{"compound": "TiGeO4", "space_group": "P2/c", "method": "HSE06", "theoretical band gap E_g [eV]": 3.94}
{"compound": "LiBiS2", "space_group": "Fd-3m", "method": "r2SCAN", "ρ_calc [g cm⁻³]": 5.38, "formation energy with respect to competing phases [meV per atom]": -4, "cohesive energy of the solid [eV atom⁻¹]": 3.29}
{"compound": "KInS2", "space_group": "R-3m", "observed": "KInS2 (C2/c): volume = 27.91 Å³/atom (diffraction)", "method": "HSE06", "V/N [Å^3/atom]": 24.0}
{"compound": "Na3LiPb", "space_group": "R3m", "method": "r²SCAN+rVV10", "V/N [Å^3/atom]": 26.2}
{"compound": "CaZn2O3", "space_group": "Pmn21", "method": "HSE06", "theoretical minimum direct band gap [eV]": 3.41, "ρ_calc [g cm⁻³]": 4.71, "formation energy with respect to competing phases [meV per atom]": 50}
{"compound": "filled beta-cristobalite-type CsTaN2", "method": "r²SCAN, of the electrons alone, at long wavelengths", "refractive index": 2.390, "birefringence δ": 0.000}
{"compound": "PbZr(BO3)2", "space_group": "R-3", "method": "r2SCAN", "rigidity modulus [GPa]": 47, "tensile modulus [GPa]": 125}
{"compound": "Mn3GeC", "space_group": "Pm-3m", "method": "r²SCAN, from the Fermi surface", "mean intraband plasma frequency [eV]": 2.77}